Computed values

Calculations on Al3 Ge1 Sr2 (R-3m) with DFT-LDA yield an electronic DOS in a window of about ±0.2 eV centered on the Fermi energy of 0.446 states/eV per atom. With DFT (PBEsol), we obtain for Hf1 Pt4 V3 (I4mm) an electronic DOS in a window of about ±0.4 eV centered on the Fermi energy of 0.849 states/eV per atom and a highest Gamma-point phonon wavenumber of the calculated cell of 263.0 cm⁻¹. Experiment gives Ge1 Mg2 O4 (Fd-3m) a refractive index of 1.769 (powder, at 589 nm, grain immersion in white light). With DFT-LDA, we obtain for Ge1 Mg2 O4 (Fd-3m) a ⟨ε∞⟩ of 3.348, a polarization-averaged long-wavelength refractive index of 1.830 and a birefringence n∥ − n⊥ relative to the optic axis of 0.000. With DFT (PBEsol), we obtain for ordered MgSn₀.₅Ge₀.₅O₃ (R3) a polycrystalline P-wave velocity of 7.209 km s⁻¹, a polycrystalline transverse sound velocity of 4.045 km s⁻¹ and a Debye characteristic temperature from elastic data of 611.4 K. With OFR2, we obtain for Ag2CdGeSeTe3 (Cm) (remark: doubtful: it includes the strain energy of another functional's geometry) a heat of formation of -0.19 eV per atom. Calculations on Ge2 La2 S1 (R-3m) with PET-OMAD-S (machine-learned potential) yield a heat of formation of -1.30 eV per atom. Calculations on Au1 Cs1 F6 (R-3m) ((0001) in-plane biaxial strain of +0.5%) with DFT (r2SCAN) yield a strain energy per atom of 0.114 meV per atom and a mean in-plane stress σ∥ (positive = tensile) of 0.194 GPa. With hybrid DFT (HSE06), we obtain for Ca1 Pd2 Sn1 (R-3m) (+4.5% uniaxial deformation along [1-100], cell otherwise fixed) an electronic DOS in a window of about ±0.2 eV centered on the Fermi energy of 0.435 states/eV per atom, an average Fermi velocity of 8.061 10⁵ m/s, a strain energy per atom of 18.45 meV per atom and a uniaxial stress (tension positive) of 5.856 GPa. With hybrid DFT (HSE06), we obtain for Au1 Ge2 Zr1 (P4/nmm) a heat of formation of -0.46 eV per atom. With hybrid DFT (HSE06), we obtain for ordered CuInSe₀.₅S₀.₅Te (C2) a calculated bandgap of 0.90 eV. With DFT (r2SCAN), we obtain for Bi1 Mg4 N6 Sb1 (Cm) a lowest optical phonon frequency at Γ (imaginary shown as negative) of 115.8 cm⁻¹, a ⟨ε∞⟩ of 5.764 and a polarization-averaged long-wavelength refractive index of 2.401. Calculations on Cu1 La1 Sr2 (P4mm) with hybrid DFT (HSE06) yield a heat of formation of 0.02 eV per atom. With DFT (r2SCAN), we obtain for ordered Mg₀.₅Hg₀.₅S (P3m1) a harmonic mean of the directional hole effective masses of 0.358 m0. With DFT (r2SCAN), we obtain for ordered Sr₀.₇₅Ca₀.₂₅Br₂ (I4/mmm) (+3% [001] uniaxial strain) an average volume per atom of 33.6 Å3/atom. With PET-OMat-S (machine-learned potential), we obtain for Cs1 Li1 Te1 (Pnma) a polycrystalline shear modulus in the Voigt-Reuss-Hill approximation of 6.79 GPa, an isotropic Young's modulus in the Voigt–Reuss–Hill (VRH) scheme of 17.01 GPa, a Poisson's ratio (Hill) of 0.253, a polycrystalline P-wave velocity of 2.386 km s⁻¹, a polycrystalline transverse sound velocity of 1.372 km s⁻¹ and a Debye characteristic temperature from elastic data of 131.5 K. With OFR2, we obtain for ZrAu2 (I4/mmm) (on the lattice of NbAu2) an electronic DOS in a window of about ±0.2 eV centered on the Fermi energy of 0.729 states/eV per atom and an average Fermi velocity of 6.223 10⁵ m/s. With DFT (r2SCAN), we obtain for C3 N3 Ti5 W1 (P4mm) a calculated bandgap of 0.00 eV. With AM05, we obtain for CaF2 (Pnma) (remark: doubtful: it includes the strain energy of another functional's geometry) an energy difference ΔE with respect to the fluorite structure of 51.23 meV per atom. Calculations on ordered In₀.₂Al₀.₈As₀.₆P₀.₄ (Imm2) with DFT (PBEsol) yield a harmonic mean of the directional hole effective masses of 0.269 m0, a polycrystalline shear modulus in the Voigt-Reuss-Hill approximation of 38.27 GPa, an isotropic Young's modulus in the Voigt–Reuss–Hill (VRH) scheme of 97.98 GPa, a Poisson's ratio (Hill) of 0.280 and an empirical-model Hv of 5.779 GPa. Calculations on Al1 Ga1 S4 Sr1 (I222) with DFT (r2SCAN) yield a calculated bandgap of 3.83 eV. With DFT (r2SCAN), we obtain for Co1 Pd1 Pt2 (P-1) an electronic DOS in a window of about ±0.4 eV centered on the Fermi energy of 0.740 states/eV per atom, a spin polarization near the Fermi level of -30.82 % and a maximum local spin moment of 2.261 μB. With DFT (r2SCAN), we obtain for ReRh2 (Cmcm) an average volume per atom of 13.9 Å3/atom. Calculations on C1 Ge3 Sn2 V2 (Pmm2) with DFT (PBEsol) yield an average volume per atom of 20.7 Å3/atom. Calculations on Y2PtZn (Amm2) with DFT (PBEsol) yield a lowest optical phonon frequency at Γ (imaginary shown as negative) of 96.30 cm⁻¹, an e-ph coupling constant of 0.421 and an electron mean free path (EMFP) at 300 K of 4.911 nm. Calculations on Au1 Cu1 K2 S2 (C2/m) with DSH yield a calculated bandgap of 3.47 eV. With DFT (PBEsol), we obtain for NiAs-type SnCu (P63/mmc) a C13 of 57.05 GPa, a C33 of 167.1 GPa, a C44 of 54.35 GPa, a Poisson's ratio (Hill) of 0.313, a polycrystalline P-wave velocity of 4.171 km s⁻¹ and a polycrystalline transverse sound velocity of 2.176 km s⁻¹. Calculations on Mo2ReS5Te (Cm) with DFT-LDA yield an average volume per atom of 18.3 Å3/atom. Calculations on Pt3 W1 (I4/mmm) (5 GPa) with optB86b-vdW yield an electronic DOS in a window of about ±0.2 eV centered on the Fermi energy of 0.699 states/eV per atom and an average Fermi velocity of 4.233 10⁵ m/s. Calculations on Ba1 Sn1 Zn1 (C2/m) with HISS yield an electronic DOS in a window of about ±0.2 eV centered on the Fermi energy of 0.110 states/eV per atom. Calculations on Au1 Ca2 Sb1 (Fm-3m) with PET-OMat-S (machine-learned potential) yield a heat of formation of -0.92 eV per atom. As measured, unstrained HfO2 (P21/c) has a highest zone-centre phonon of 773 cm⁻¹ (Raman scattering). With DFT (PBEsol), we obtain for anatase HfO₂ (-2% [001] uniaxial strain) (remark: without LO-TO splitting) an ω_max(Γ) of 650 cm⁻¹. With DFT (r2SCAN), we obtain for Ge2 Ti2 V1 Zr1 (P-4m2) ((001) in-plane biaxial strain of -1%) a lowest optical phonon frequency at Γ (imaginary shown as negative) of 114.0 cm⁻¹.